Computed values

| Formula | Symmetry | Functional | Remark | B0 [GPa] | measured |
|---|---|---|---|---|---|
| Sn5Ge4C | No. 160 | SevenNet-l3i5 (machine-learned potential) | - | 60 | - |
| rock-salt lead(II) sulfide | - | PBE | - | 53 | bulk modulus 59.3 GPa (galena, single crystal, 298 K, from single-crystal elastic constants) |
| MnS | Fm-3m | PBEsol | not the ground state | 62 | bulk modulus 72 GPa (alabandite, powder, isothermal, static compression) |
| cadmium selenide (CdSe) | No. 225 | PET-MAD-S 1.6 (machine-learned potential) | - | 63 | bulk modulus 74 GPa (6-coordinate, high-pressure phase) |
| ZrPdAuIn | No. 99 | PET-OMat-S (machine-learned potential) | - | 89 | - |
| As2SeTe2 | No. 160 | PET-OMAD-S+D3(BJ) (machine-learned potential) | - | 60 | - |
| rock-salt GeS | Fm-3m | PW91 | - | 65 | GeS (alpha-SnS type, Pnma): bulk modulus 40.7 GPa |
| FeCo2PdNi4 | No. 115 | MACE-MPA-0 (machine-learned potential) | - | 195 | - |
| rock-salt lead telluride | No. 225 | RPBE | - | 34 | bulk modulus 40.9 GPa (cubic, 302 K) |
| Ti4C3N | Pm-3m | r2SCAN | - | 274 | - |
| CuAlSb2P2 | No. 5 | MACE-MPA-0 (machine-learned potential) | - | 42 | - |
| CdHgSTe | P4/mmm | PBEsol | - | 67 | - |
| Ta2SiGe | Pmmm | PBEsol | - | 184 | - |
| Ag3SbO3 | No. 217 | SevenNet-l3i5 (machine-learned potential) | - | 57 | - |
| Ni4AgCuSn2 | R-3m | MACE-MPA-0 (machine-learned potential) | - | 141 | - |
| CsSn2AsBr2 | P-6m2 | r2SCAN | - | 30 | - |
| NiZnPb2 | No. 164 | PBEsol | - | 69 | - |
| fcc gold | - | rVV10 | - | 131 | bulk modulus 173.5 GPa (single crystal, from literature single-crystal elastic constants) |
| diphosphorus trisulfide (P2S3) | No. 12 | PBE+D3(BJ) | - | 28 | - |
| cubic germanium selenide | - | PBEsol | - | 68 | GeSe (Pnma): bulk modulus 37.9 GPa |
| β-tin nitride | - | PBEsol | - | 114 | Sn3N4 (Fd-3m): bulk modulus 158 GPa (powder, high-pressure X-ray diffraction in argon) |
| Nb4TaC2N3 | No. 187 | MACE-MPA-0 (machine-learned potential) | - | 342 | - |
| CdMgS2 | P3m1 | PBE | - | 54 | - |
| InAlO3 | No. 167 | MACE-MPA-0 (machine-learned potential) | - | 176 | - |
| Hf3InN4 | Pm-3m | PBE | - | 222 | - |
| YScAlN3 | No. 8 | PET-OMAD-S (machine-learned potential) | - | 194 | - |
| face-centered cubic platinum | - | PET-MAD-S 1.6 (machine-learned potential) | - | 215 | bulk modulus 276.4 GPa (300 K) |
| Ga4As3P | No. 215 | WC | - | 71 | - |
| Mg3GaAs | No. 221 | RPBE | - | 33 | - |
| Al5Co3 | No. 229 | MACE-MPA-0 (machine-learned potential) | - | 156 | - |
| PtRuGeSi | P21 | PET-OMat-S (machine-learned potential) | - | 185 | - |
| HfTiN2 | No. 59 | r2SCAN | - | 275 | - |